Relaxed structures from a DFT study of interstitial Ni in InSb (F-43m)

They can include metastable forms and reference structures, such as a clean host or a free molecule. Learned potentials proposed many of the starting structures, and made any amorphous part.

A periodic cell (In27NiSb27, charge +2), relaxed in HSE06:
55
Lattice="9.7811 0 -9.7811 0 9.7811 -9.7811 9.7811 9.7811 0" pbc="T T T"
Sb 14.689 14.634 -17.952
Sb 11.433 11.398 -17.934
Sb 17.942 17.891 -17.943
Sb 11.415 8.128 -14.673
Sb 8.169 11.421 -14.665
Sb 14.685 11.377 -14.687
Sb 17.951 14.634 -14.69
Sb 14.679 17.978 -14.681
Sb 11.405 14.682 -14.63
Ni 13.739 15.596 -13.73
In 6.608 6.537 -13.069
In 9.78 9.764 -13.056
In 13.027 12.918 -13.021
Sb 11.42 4.871 -11.421
Sb 14.673 8.13 -11.416
Sb 8.153 8.151 -11.39
Sb 4.9 11.404 -11.42
Sb 11.377 11.37 -11.377
Sb 17.933 11.4 -11.435
Sb 8.152 14.661 -11.417
Sb 14.631 14.676 -11.398
Sb 11.392 17.956 -11.39
In 9.755 0.028 -9.756
In 6.567 3.255 -9.784
In 9.798 6.508 -9.797
In 3.229 6.562 -9.761
In 6.508 9.794 -9.774
In 13.059 9.767 -9.778
In 9.775 13.064 -9.771
Sb 11.391 8.151 -8.156
Sb 8.159 11.394 -8.156
Sb 14.67 11.418 -8.166
Sb 8.153 4.911 -8.148
Sb 4.896 8.146 -8.146
Sb 11.42 14.66 -8.149
In 6.586 0.035 -6.579
In 9.792 3.254 -6.56
In 13.074 6.542 -6.609
In 3.27 3.271 -6.516
In 0.015 6.51 -6.517
In 6.514 6.535 -6.51
In 3.259 9.768 -6.517
In 9.779 9.793 -6.505
In 6.53 13.025 -6.529
Sb 4.894 4.886 -4.892
Sb 8.149 8.147 -4.893
Sb 11.423 11.403 -4.899
In 0.02 3.254 -3.264
In 6.519 3.273 -3.265
In 3.264 6.517 -3.262
In 6.517 9.769 -3.259
In 3.241 0.016 -3.237
In 9.765 6.563 -3.226
In 3.263 3.254 -0.018
In 6.518 6.51 -0.014

A periodic cell (In27NiSb27, charge +2, net moment 2 μB), relaxed in DD-RSH-CAM:
55
Lattice="9.7811 0 -9.7811 0 9.7811 -9.7811 9.7811 9.7811 0" pbc="T T T"
Sb 11.444 11.4 -17.956
Sb 17.954 17.903 -17.957
Sb 14.689 14.654 -17.95
Sb 11.424 8.14 -14.684
Sb 8.172 11.428 -14.673
Sb 14.687 11.397 -14.69
Sb 11.395 14.662 -14.678
Sb 17.947 14.659 -14.689
Sb 14.71 17.989 -14.704
Ni 13.76 15.581 -13.781
In 9.799 9.782 -13.074
In 6.628 6.574 -13.036
In 13.021 12.934 -13.014
Sb 11.431 4.884 -11.432
Sb 14.687 8.14 -11.425
Sb 8.183 8.188 -11.381
Sb 4.911 11.415 -11.43
Sb 11.383 11.378 -11.377
Sb 17.949 11.406 -11.449
Sb 8.163 14.67 -11.426
Sb 14.679 14.672 -11.397
Sb 11.413 17.952 -11.414
In 9.77 0.031 -9.778
In 6.588 3.251 -9.785
In 9.814 6.515 -9.806
In 3.254 6.56 -9.782
In 6.514 9.811 -9.775
In 13.082 9.78 -9.792
In 9.785 13.077 -9.778
Sb 8.162 4.924 -8.158
Sb 4.902 8.155 -8.157
Sb 11.391 8.184 -8.177
Sb 8.167 11.412 -8.159
Sb 14.679 11.43 -8.17
Sb 11.43 14.674 -8.16
In 6.601 0.053 -6.597
In 9.787 3.243 -6.588
In 13.044 6.569 -6.623
In 3.278 3.284 -6.527
In 0.02 6.523 -6.527
In 6.523 6.546 -6.519
In 3.268 9.779 -6.527
In 9.785 9.807 -6.506
In 6.541 13.039 -6.539
Sb 4.904 4.897 -4.901
Sb 8.161 8.154 -4.899
Sb 11.434 11.418 -4.906
In 3.262 0.025 -3.257
In 0.026 3.272 -3.28
In 6.529 3.284 -3.273
In 3.275 6.531 -3.272
In 9.786 6.554 -3.253
In 6.527 9.78 -3.271
In 3.277 3.269 -0.028
In 6.528 6.519 -0.021

A periodic cell (In27NiSb27, charge +1, net moment 1 μB), relaxed in DD-RSH-CAM with forces of up to 0.11 eV/Å left:
55
Lattice="9.7811 0 -9.7811 0 9.7811 -9.7811 9.7811 9.7811 0" pbc="T T T"
Sb 11.436 11.397 -17.944
Sb 14.678 14.655 -17.937
Sb 17.944 17.9 -17.944
Sb 11.415 8.134 -14.675
Sb 8.164 11.423 -14.665
Sb 14.678 11.397 -14.68
Sb 11.389 14.661 -14.67
Sb 17.936 14.655 -14.679
Sb 14.695 17.989 -14.694
Ni 13.75 15.586 -13.743
In 9.783 9.761 -13.062
In 6.608 6.549 -13.023
In 13.008 12.916 -13.003
Sb 11.419 4.878 -11.421
Sb 14.675 8.136 -11.416
Sb 8.168 8.176 -11.377
Sb 4.901 11.413 -11.419
Sb 11.37 11.371 -11.371
Sb 17.942 11.399 -11.437
Sb 8.153 14.669 -11.418
Sb 14.67 14.658 -11.385
Sb 11.406 17.947 -11.404
In 9.762 0.013 -9.763
In 6.579 3.228 -9.771
In 3.246 6.542 -9.77
In 9.797 6.499 -9.795
In 6.504 9.793 -9.768
In 13.065 9.763 -9.782
In 9.773 13.061 -9.77
In 6.516 16.286 -9.79
Sb 11.379 8.175 -8.169
Sb 8.155 11.408 -8.152
Sb 14.669 11.421 -8.162
Sb 11.42 14.668 -8.151
Sb 8.153 4.913 -8.147
Sb 4.894 8.15 -8.147
In 6.586 0.033 -6.579
In 9.779 3.227 -6.573
In 13.028 6.552 -6.607
In 3.269 3.266 -6.518
In 0.01 6.504 -6.516
In 6.515 6.528 -6.509
In 3.26 9.764 -6.514
In 9.773 9.791 -6.501
In 6.53 13.025 -6.529
Sb 4.893 4.891 -4.892
Sb 8.15 8.151 -4.891
Sb 11.422 11.412 -4.899
In 0.016 3.255 -3.269
In 6.521 3.267 -3.264
In 3.264 6.512 -3.261
In 6.515 9.765 -3.26
In 3.249 0.012 -3.245
In 9.775 6.541 -3.242
In 3.268 3.255 -0.014

A periodic cell (In27NiSb27), relaxed in DD-RSH-CAM:
55
Lattice="9.7811 0 -9.7811 0 9.7811 -9.7811 9.7811 9.7811 0" pbc="T T T"
Sb 11.434 11.388 -17.965
Sb 17.968 17.912 -17.955
Sb 14.67 14.674 -17.939
In 16.286 13.048 -16.297
Sb 11.419 8.148 -14.674
Sb 8.15 11.412 -14.671
Sb 14.673 11.411 -14.662
Sb 11.373 14.637 -14.688
Sb 17.926 14.675 -14.669
Sb 14.695 17.97 -14.701
Ni 13.736 15.587 -13.737
In 9.784 9.776 -13.063
In 6.582 6.555 -13.011
In 12.996 12.936 -12.988
In 9.782 16.298 -13.041
In 13.045 19.55 -13.046
Sb 11.42 4.889 -11.422
Sb 8.168 8.183 -11.381
Sb 14.683 8.15 -11.413
Sb 4.896 11.408 -11.42
Sb 17.969 11.394 -11.431
Sb 8.149 14.67 -11.415
Sb 14.694 14.656 -11.361
Sb 11.444 17.905 -11.43
Sb 11.364 11.378 -11.35
In 3.262 6.52 -9.767
In 9.794 6.506 -9.793
In 6.511 9.799 -9.762
In 13.072 9.777 -9.776
In 16.356 12.981 -9.777
In 9.761 13.064 -9.758
In 6.524 16.298 -9.786
In 9.798 19.531 -9.811
Sb 8.152 4.911 -8.156
Sb 11.38 8.192 -8.169
Sb 4.896 8.152 -8.144
Sb 8.144 11.428 -8.133
Sb 14.676 11.423 -8.142
Sb 11.419 14.67 -8.139
In 9.762 3.203 -6.589
In 12.997 6.542 -6.601
In 16.358 9.787 -6.593
In 3.262 3.261 -6.512
In 0.006 6.512 -6.514
In 6.519 6.523 -6.513
In 3.266 9.78 -6.517
In 9.765 9.798 -6.504
Sb 4.893 4.893 -4.888
Sb 8.156 8.148 -4.888
Sb 11.423 11.41 -4.888
In 6.519 3.26 -3.264
In 3.267 6.526 -3.26
In 6.527 9.777 -3.264
In 9.79 13.045 -3.277
In 3.269 3.26 -0.016

A periodic cell (In27NiSb27, charge +4), relaxed in DD-RSH-CAM with forces of up to 0.12 eV/Å left:
55
Lattice="9.7811 0 -9.7811 0 9.7811 -9.7811 9.7811 9.7811 0" pbc="T T T"
Sb 14.699 14.623 -17.962
Sb 11.449 11.445 -17.893
Sb 17.927 17.93 -17.93
In 9.782 6.538 -16.309
Sb 11.412 8.114 -14.673
Sb 14.695 11.342 -14.698
Sb 17.956 14.62 -14.709
Sb 14.726 17.894 -14.725
Sb 8.188 11.444 -14.631
Sb 11.503 14.711 -14.582
In 6.642 6.512 -13.058
In 9.787 9.761 -13.057
In 13.046 12.896 -13.044
Ni 13.052 16.522 -13.007
Sb 14.597 14.696 -11.497
Sb 11.415 4.865 -11.424
Sb 8.162 8.148 -11.395
Sb 14.67 8.113 -11.417
Sb 11.392 11.345 -11.392
Sb 4.893 11.365 -11.409
Sb 17.893 11.439 -11.447
Sb 8.13 14.624 -11.383
Sb 11.348 17.906 -11.349
In 6.531 3.304 -9.758
In 9.802 6.522 -9.807
In 16.304 6.54 -9.782
In 6.531 9.796 -9.774
In 13.055 9.757 -9.787
In 9.789 13.033 -9.788
In 9.708 0.142 -9.7
In 3.252 6.516 -9.674
Sb 11.393 8.142 -8.165
Sb 8.156 11.393 -8.151
Sb 14.631 11.431 -8.181
Sb 8.153 4.931 -8.147
Sb 4.91 8.149 -8.143
Sb 11.386 14.625 -8.133
In 6.59 0.134 -6.579
In 13.06 6.52 -6.636
In 3.248 3.263 -6.492
In 9.779 3.318 -6.52
In 6.496 6.525 -6.499
In 3.245 9.76 -6.52
In 9.776 9.788 -6.529
In 6.514 13.032 -6.522
Sb 4.883 4.865 -4.886
Sb 8.14 8.144 -4.91
Sb 11.406 11.363 -4.894
In 3.26 0 -3.261
In 0.024 3.261 -3.273
In 3.26 6.519 -3.264
In 6.491 3.268 -3.248
In 9.672 6.52 -3.244
In 6.519 9.76 -3.248
In 3.268 3.265 -0.033

A periodic cell (In27NiSb27, charge +4, net moment 2 μB), relaxed in DD-RSH-CAM with forces of up to 0.15 eV/Å left:
55
Lattice="9.7811 0 -9.7811 0 9.7811 -9.7811 9.7811 9.7811 0" pbc="T T T"
Sb 14.702 14.628 -17.952
Sb 11.46 11.422 -17.916
Sb 17.929 17.915 -17.932
In 9.78 6.533 -16.304
In 13.035 9.769 -16.284
Sb 11.409 8.116 -14.674
Sb 14.683 11.374 -14.684
Sb 17.948 14.623 -14.706
Sb 11.412 14.659 -14.678
Sb 14.699 17.924 -14.698
Sb 8.166 11.421 -14.625
In 6.616 6.523 -13.071
In 13.041 6.528 -13.043
In 9.799 9.771 -13.049
In 16.287 9.771 -13.033
In 13.046 12.977 -13.04
Ni 13.04 16.382 -13.022
Sb 17.914 11.42 -11.452
Sb 11.418 4.87 -11.426
Sb 8.162 8.148 -11.405
Sb 14.671 8.116 -11.414
Sb 4.911 11.392 -11.393
Sb 11.402 11.375 -11.402
Sb 8.139 14.63 -11.384
Sb 14.674 14.661 -11.412
Sb 11.384 17.938 -11.378
In 9.812 6.537 -9.813
In 16.303 6.534 -9.783
In 6.529 9.783 -9.774
In 13.052 9.771 -9.798
In 9.778 13.027 -9.779
In 9.714 0.118 -9.707
In 6.582 3.247 -9.714
In 3.234 6.524 -9.688
Sb 11.405 8.146 -8.165
Sb 8.153 11.379 -8.152
Sb 14.628 11.417 -8.165
Sb 8.154 4.954 -8.148
Sb 4.9 8.148 -8.14
Sb 11.38 14.626 -8.136
In 6.589 0.111 -6.582
In 9.722 3.242 -6.579
In 13.071 6.527 -6.612
In 3.248 3.275 -6.499
In 6.49 6.538 -6.487
In 9.776 9.78 -6.529
In 6.523 13.026 -6.528
Sb 4.878 4.87 -4.883
Sb 8.143 8.147 -4.897
Sb 11.392 11.385 -4.909
In 3.267 0.068 -3.262
In 0.019 3.274 -3.272
In 6.499 3.283 -3.249
In 9.699 6.529 -3.232
In 3.27 3.282 -0.025

A periodic cell (In27NiSb27, charge +2), relaxed in DD-RSH-CAM:
55
Lattice="9.7811 0 -9.7811 0 9.7811 -9.7811 9.7811 9.7811 0" pbc="T T T"
Sb 14.681 14.616 -17.969
Sb 11.438 11.387 -17.943
Sb 17.925 17.882 -17.925
Sb 11.415 8.128 -14.67
Sb 8.165 11.436 -14.653
Sb 14.689 11.376 -14.695
Sb 17.971 14.618 -14.683
Sb 14.651 17.914 -14.652
Sb 11.399 14.702 -14.624
Ni 13.765 15.557 -13.765
In 9.79 9.762 -13.074
In 6.707 6.551 -13.047
In 13.023 12.874 -13.021
Sb 11.425 4.872 -11.426
Sb 14.67 8.13 -11.416
Sb 8.175 8.195 -11.352
Sb 4.91 11.406 -11.435
Sb 11.365 11.381 -11.366
Sb 17.939 11.392 -11.442
Sb 8.149 14.674 -11.415
Sb 14.624 14.697 -11.401
Sb 11.38 17.967 -11.377
In 6.596 3.23 -9.777
In 9.804 6.481 -9.803
In 6.495 9.809 -9.756
In 13.076 9.764 -9.789
In 9.771 13.08 -9.766
In 9.738 0.013 -9.742
In 3.221 6.577 -9.748
Sb 11.355 8.194 -8.177
Sb 8.162 11.416 -8.155
Sb 14.658 11.433 -8.164
Sb 8.147 4.923 -8.141
Sb 4.902 8.153 -8.141
Sb 11.421 14.673 -8.148
In 13.051 6.555 -6.705
In 6.592 0.054 -6.585
In 9.786 3.227 -6.59
In 3.268 3.281 -6.514
In 0.016 6.503 -6.511
In 6.507 6.528 -6.5
In 3.254 9.752 -6.514
In 9.764 9.807 -6.488
In 6.53 13.027 -6.526
Sb 4.89 4.896 -4.889
Sb 8.144 8.156 -4.896
Sb 11.441 11.405 -4.905
In 0.039 3.23 -3.259
In 6.516 3.284 -3.263
In 3.263 6.511 -3.261
In 6.511 9.757 -3.255
In 3.23 0.013 -3.222
In 9.752 6.577 -3.214
In 3.258 3.23 -0.037
In 6.51 6.505 -0.012

A periodic cell (In27NiSb27, charge +2, net moment 2 μB), relaxed in DD-RSH-CAM:
55
Lattice="9.7811 0 -9.7811 0 9.7811 -9.7811 9.7811 9.7811 0" pbc="T T T"
Sb 14.689 14.639 -17.951
Sb 17.967 17.858 -17.965
Sb 11.492 11.385 -17.948
Sb 11.429 8.125 -14.671
Sb 8.188 11.391 -14.665
Sb 14.697 11.402 -14.697
Sb 17.949 14.637 -14.688
Sb 11.402 14.667 -14.677
Sb 14.7 17.926 -14.7
In 6.611 6.517 -13.052
Ni 13.085 16.291 -13.078
In 9.814 9.752 -13.047
In 13.055 12.964 -13.047
Sb 17.955 11.379 -11.485
Sb 11.428 4.873 -11.431
Sb 14.669 8.127 -11.431
Sb 8.175 8.159 -11.4
Sb 4.932 11.396 -11.413
Sb 11.408 11.396 -11.408
Sb 8.129 14.627 -11.413
Sb 14.682 14.662 -11.397
Sb 11.428 17.895 -11.428
In 6.622 3.187 -9.757
In 9.816 6.508 -9.815
In 6.548 9.779 -9.776
In 13.049 9.754 -9.812
In 9.794 13.041 -9.794
In 9.751 0.052 -9.737
In 3.259 6.516 -9.675
Sb 8.176 4.915 -8.17
Sb 11.4 8.16 -8.176
Sb 8.168 11.417 -8.167
Sb 14.673 11.386 -8.187
Sb 4.935 8.156 -8.14
Sb 11.414 14.624 -8.13
In 6.628 0.036 -6.618
In 9.765 3.189 -6.611
In 13.056 6.52 -6.612
In 3.301 3.234 -6.528
In 0.031 6.493 -6.502
In 6.518 6.484 -6.518
In 3.284 9.74 -6.497
In 9.777 9.777 -6.545
In 6.54 13.028 -6.54
Sb 4.897 4.867 -4.899
Sb 8.137 8.156 -4.935
Sb 11.415 11.397 -4.935
In 3.279 0.065 -3.28
In 6.525 3.238 -3.295
In 0.043 3.254 -3.285
In 3.273 6.494 -3.273
In 9.677 6.522 -3.255
In 6.501 9.744 -3.279
In 3.287 3.258 -0.044
In 6.503 6.5 -0.029

A periodic cell (In27NiSb27, charge +2), relaxed in HSE06:
55
Lattice="9.7811 0 -9.7811 0 9.7811 -9.7811 9.7811 9.7811 0" pbc="T T T"
Sb 11.467 11.393 -17.957
Sb 14.692 14.657 -17.955
Sb 17.974 17.883 -17.972
Sb 11.44 8.138 -14.688
Sb 8.194 11.399 -14.686
Sb 14.695 11.415 -14.697
Sb 11.437 14.673 -14.683
Sb 17.952 14.652 -14.694
Sb 14.699 17.917 -14.701
In 6.588 6.532 -13.064
In 9.822 9.77 -13.059
In 13.063 13.011 -13.058
Ni 13.091 16.304 -13.073
Sb 17.964 11.385 -11.462
Sb 11.463 17.879 -11.462
Sb 11.436 4.877 -11.439
Sb 14.685 8.14 -11.443
Sb 8.181 8.155 -11.424
Sb 4.929 11.401 -11.426
Sb 11.428 11.408 -11.428
Sb 8.16 14.65 -11.433
Sb 14.691 14.661 -11.432
In 6.602 3.235 -9.778
In 9.822 6.523 -9.82
In 6.556 9.783 -9.795
In 13.061 9.774 -9.82
In 9.807 13.05 -9.807
In 3.291 6.522 -9.733
Sb 8.186 4.908 -8.177
Sb 4.932 8.158 -8.16
Sb 11.423 8.158 -8.183
Sb 8.175 11.421 -8.177
Sb 14.693 11.394 -8.192
Sb 11.436 14.645 -8.161
In 6.604 0.036 -6.594
In 9.791 3.238 -6.587
In 13.064 6.536 -6.589
In 9.795 9.784 -6.555
In 3.3 3.25 -6.541
In 0.038 6.509 -6.523
In 6.536 6.509 -6.534
In 3.291 9.769 -6.52
In 6.542 13.043 -6.546
Sb 4.914 4.874 -4.915
Sb 8.158 8.159 -4.931
Sb 11.429 11.398 -4.93
In 3.294 0.052 -3.291
In 0.036 3.262 -3.29
In 6.541 3.253 -3.295
In 3.285 6.506 -3.286
In 9.733 6.53 -3.284
In 6.521 9.773 -3.288
In 0.022 0.026 -0.008
In 3.29 3.266 -0.037
In 6.523 6.516 -0.037

A periodic cell (In27NiSb27), relaxed in DD-RSH-CAM with forces of up to 0.11 eV/Å left:
55
Lattice="9.7811 0 -9.7811 0 9.7811 -9.7811 9.7811 9.7811 0" pbc="T T T"
Sb 14.692 14.641 -17.957
Sb 11.427 11.421 -17.92
Sb 17.921 17.903 -17.92
In 9.822 13.065 -16.284
In 13.082 16.26 -16.33
In 16.296 19.524 -16.29
Sb 11.413 8.151 -14.667
Sb 8.16 11.404 -14.685
Sb 14.698 11.389 -14.698
Sb 17.958 14.642 -14.693
Sb 11.426 14.729 -14.607
Sb 14.624 17.923 -14.626
Ni 13.78 15.569 -13.769
In 6.529 13.03 -13.058
In 13.088 13.007 -13.079
In 16.33 16.257 -13.08
In 9.778 9.783 -13.035
Sb 11.41 4.893 -11.411
Sb 8.135 8.132 -11.432
Sb 14.67 8.151 -11.412
Sb 4.898 11.407 -11.42
Sb 11.43 11.421 -11.43
Sb 17.92 11.423 -11.428
Sb 8.148 14.665 -11.42
Sb 14.613 14.725 -11.417
Sb 11.364 17.976 -11.364
In 9.776 6.53 -9.779
In 3.226 6.562 -9.764
In 6.522 9.77 -9.792
In 13.038 9.783 -9.777
In 9.801 13.05 -9.797
In 16.291 13.062 -9.812
In 9.734 0.04 -9.734
Sb 8.159 4.882 -8.156
Sb 8.182 11.39 -8.18
Sb 14.686 11.401 -8.157
Sb 4.899 8.148 -8.147
Sb 11.431 8.13 -8.14
Sb 11.424 14.665 -8.148
In 3.281 3.248 -6.527
In 0.021 6.51 -6.518
In 6.528 6.505 -6.525
In 3.264 9.767 -6.521
In 9.797 9.766 -6.521
In 6.547 13.021 -6.545
Sb 4.893 4.887 -4.892
Sb 8.148 8.147 -4.898
Sb 11.422 11.406 -4.899
In 0.021 3.252 -3.265
In 3.265 6.517 -3.26
In 6.524 9.768 -3.263
In 3.226 0.005 -3.224
In 9.765 6.561 -3.224
In 3.263 3.252 -0.018
In 6.52 6.51 -0.016
